First-principles data

As measured, OsP4 (P-1) has a band gap of 0.6 eV (h, triclinic, powder, 450 to 500 K, thermal gap, twice the resistivity activation energy, resistivity vs temperature) and a density of 6.73 g/cm³ (h (triclinic), 298 K, X-ray density). Within HSE06, β-OsP4 [P-1] is found to have a calculated least direct gap of 2.26 eV, a calculated band gap with spin-orbit coupling of 2.00 eV and a density of 6.75 g/cm³.

Within r²SCAN, with faces that a learned potential relaxed and DFT didn't, C2N2 [Pbca] is found to have a formation energy of a 5 nm particle, from slabs that a learned potential relaxed and DFT didn't of 0.742 eV per atom.

Within r2SCAN, BaLaCuO2(BO3) [P4bm] is found to have a formation energy of -2.73 eV per atom.

Within RPA, on RPBE's structures, the (001) surface of CePd7Au4 [P-1] is found to have an adsorption energy of CO in the RPA of -1.00 eV.

the Ti$_{6}$IrZn(100) surface [Pm-3] was studied in r2SCAN, where its work function equals 3.79 eV.

The (101) surface of La3AsN2 [Pmmn] was studied in r2SCAN, where its surface energy equals 0.78 J/m².

Within r²SCAN+rVV10, SbTe$_{3}$ [P4/mmm] is found to have an elongation of the equilibrium shape of 1, a flatness of the equilibrium shape of 1.254, a share of the equilibrium shape on its main form of face of 37 %, a mean surface energy of the equilibrium shape of 0.28 J/m², a formation energy of a 5 nm particle of 0.111 eV per atom and a sphericity of the equilibrium shape of 0.96.

Within r2SCAN, Ca$_{16}$FeSi$_{7}$O$_{32}$ [P1] is found to have a shear modulus of 55 GPa and a Young's modulus of 141 GPa.

The (110) surface of Sc4V23FeGe24 [C2] was studied in PBEsol, where its surface energy equals 2.03 J/m².

Within r²SCAN+rVV10, Cd2Sn2SbAs3 [C2] is found to have a volume of 29.5 Å³ per atom.

The (11-1) surface of KHTeOF4 [P21] was studied in r²SCAN+rVV10, where its surface energy equals 0.24 J/m².

RuCuBe2 [P4/mmm] was studied in r2SCAN, where its shear modulus equals 116 GPa and its Young's modulus equals 291 GPa.

Within r²SCAN+rVV10, the (110) surface of Li2AuSb [F-43m] is found to have a surface energy of 0.61 J/m².

Mn$_{3}$Zn$_{5}$ [Cmmm] was studied in r2SCAN, where its density equals 7.23 g/cm³, its energy above competing phases equals 23 meV/atom, its cohesive energy equals 2.21 eV/atom and its states at Fermi level equals 0.40 per eV per atom.

HfTaN [P4/nmm] was studied in PBEsol, where its magnetic moment equals 0.00 μB per atom.

Within r²SCAN+rVV10, BiSeS5 [P1] is found to have a calculated band gap of 1.44 eV.

CaHfN$_{2}$ [P4$_{3}$2$_{1}$2] was studied in r2SCAN, where its volume equals 13.4 Å³ per atom.

Nd$_{2}$Ni$_{12}$P$_{7}$ [P-6] was studied in PBEsol, where its formation energy equals -0.83 eV per atom.

When Cu3SbS4 (I-42m) is measured, the volume is 19.49 Å³/atom (diffraction). Within PBEsol, famatinite Cu3SbS4 [I-42m] is found to have a volume of 18.9 Å³ per atom.

Within r2SCAN, La$_{2}$Ni [Pnma] is found to have a volume of 26.9 Å³ per atom.

CaPdGa2 [Cmcm] was studied in r²SCAN+rVV10, where its volume equals 18.6 Å³ per atom.

AgCd2AlS4 [I-42m] was studied in r²SCAN+rVV10, where its density equals 4.42 g/cm³, its energy above competing phases equals 0 meV/atom and its cohesive energy equals 3.57 eV/atom.

Within r²SCAN+rVV10, strontium zirconium selenide (SrZrSe$_{3}$) [Pnma] is found to have a shear modulus of 29 GPa and a Young's modulus of 74 GPa.

Within r2SCAN, TaNbB [Cmcm] is found to have a calculated band gap of 0.00 eV.

Within r2SCAN, the InSbSe(01-15) surface [P-3m1] is found to have a surface energy of 0.38 J/m².

Within HSE06, praseodymium niobate (PrNbO$_{4}$) [C2/c] (remark: 4f levels left out) is found to have a calculated band gap of 5.40 eV.

the CsMo$_{3}$Cl$_{7}$(10-10) surface [P-31c] was studied in the study of adsorption in HSE06 (starting from r²SCAN's structures), where its adsorption energy of CO by HSE06 equals -0.09 eV.

The (103) surface of CuAg5 [P4/mmm] was studied in r2SCAN, where its work function equals 4.45 eV.

Within LDA, kotulskite (palladium monotelluride) is found to have a bulk modulus of 126 GPa.

Ba$_{5}$P$_{2}$O$_{2}$ [Ima2] was studied in DD-RSH-CAM with spin-orbit coupling, where its calculated excess of the least direct gap over the band gap by DD-RSH-CAM equals 0.07 eV.

Ag$_{4}$TeSe$_{5}$ [P1] was studied in DD-r²SCANH with spin-orbit coupling, where its excess of the least direct gap over the band gap by DD-r2SCANH equals 0.20 eV.

Within r2SCAN, CdBeSe$_{2}$ [Pna2$_{1}$] is found to have a density of 5.22 g/cm³, an energy above competing phases of 25 meV/atom and a cohesive energy of 3.31 eV/atom.